Calculations on NiLa (space group Cmcm) with PBE+D3 yield a heat of formation of -0.30 eV/atom. Experiment gives it a formation enthalpy of -49.6 kJ/mol, or -0.257 eV/atom (CrB type).

Calculations on Zn2MoO7Se (space group P2_1) with optB88-vdW yield a unit-cell parameter a of 5.175 Å, a unit-cell parameter b of 8.361 Å, a unit cell dimension c of 7.279 Å and a β of 99.03 deg.

With PBE, we obtain for aragonite-type PbCO3 a unit-cell parameter a of 6.311 Å, a unit-cell parameter b of 5.233 Å and a unit cell dimension c of 8.560 Å. Experimentally, it has a = 6.147, b = 5.183, c = 8.499 Å (diffraction, on the paper's own axes).

Calculations on InO3H3 (space group R-3) with HSEsol yield a theoretical minimum direct energy gap of 4.81 eV. Experiment gives InO3H3 (Im-3) a band gap of 5.17 eV.

Calculations on CuCdSe2O6 (space group P2_1/c) with vdW-DF-cx yield a heat of formation of -0.88 eV/atom.

Calculations on CdBi2S4 (space group C2/m) (based on the r²SCAN-rVV10 crystal structure) with QSGW yield a theoretical minimum direct energy gap of 2.35 eV.

With r²SCAN, we obtain for cubanite (Fe2CuS3) (space group Pnma) a K_0 of 70 GPa. When it is measured, the bulk modulus is 55.3 GPa (cubanite, single crystal, isothermal, pressure derivative assumed 4, static compression).

Calculations on beryllonite (BeNaPO4) with PBE yield an ion-clamped dielectric constant of 2.52.

With r2SCANh, we obtain for pyrite-type MnTe2 (space group Pa-3) a heat of formation of -0.51 eV/atom. In experiments on it, the formation enthalpy is -124.7 kJ/mol (powder, 298 K, EMF with liquid electrolyte).

With vdW-DF3-opt2, we obtain for calcite-type FeBO3 (space group R-3c) a V/N of 8.9 Å^3/atom. Experiment gives it a volume of 8.95 Å³/atom (diffraction).

Calculations on Fe2CoO4 (space group Imma) with BEEF-vdW yield a Co spin moment of 2.45 μB and a Fe spin moment of 3.60 μB.

With optB86b-vdW, we obtain for Zr5Ge3 (space group P63/mcm) a net spin moment of 0.00 μB/atom.

Calculations on cubic perovskite TlMnCl3 (space group Pm-3m) with BEEF-vdW yield a V/N of 26.8 Å^3/atom.

Calculations on BaSm2CuO5 (space group Pnma) with PBE0 (remark: 4f moments left out) yield a Cu spin moment of 0.71 μB.

Calculations on CaPtO3 (space group Cmcm) with vdW-DF2 yield a K_0 of 135 GPa.

With HSE06+D3, we obtain for rock-salt HfC (space group Fm-3m) a V/N of 12.2 Å^3/atom.

With vdW-DF3-opt2, we obtain for Fe7C3 (space group Pnma) a V/N of 8.9 Å^3/atom. When it is measured, the volume is 9.31 Å³/atom (diffraction).

Calculations on rock-salt EuS with BLYP yield a zone-center TO phonon frequency of 170 1/cm. In experiments on it, the zone-centre TO phonon is 186.5 cm⁻¹ (cubic, 2 K, IR measurement).

Calculations on delta-NaAsSe2 with MS2 yield a heat of formation of -0.60 eV/atom.

With PET-OMATPES (a learned potential that was trained on r2SCAN), at its own relaxed structure and not DFT's, we obtain for AlMnCu2 Heusler alloy a V/N of 12.9 Å^3/atom. Measurements on AlMnCu2 (Fm-3m) find a volume of 13.17 Å³/atom (diffraction).

With PET-OMAD, Reuss's bound at 300 K, on a structure that the potential relaxed and DFT didn't, we obtain for galena (PbS) a K_0 of 50 GPa. Experiment gives it a bulk modulus of 62.2 GPa (300 K).

With r2SCAN+D3, we obtain for fluorite-type SrCl2 a V/N of 28.0 Å^3/atom. In experiments on it, the volume is 28.23 Å³/atom (diffraction).

Calculations on HfRh3 (space group Pm-3m) with r2SCAN+D3 yield a unit-cell parameter a of 3.899 Å. In the lab, it shows a = 3.911 Å (Cu3Au type).

With BEEF-vdW, we obtain for CeB6 (space group Pm-3m) a P-wave velocity of 8.32 km s⁻¹, a transverse acoustic velocity of 5.11 km s⁻¹ and a θ_Debye of 755 K. Experiment gives it a Debye temperature of 520 K (diffraction, x-ray).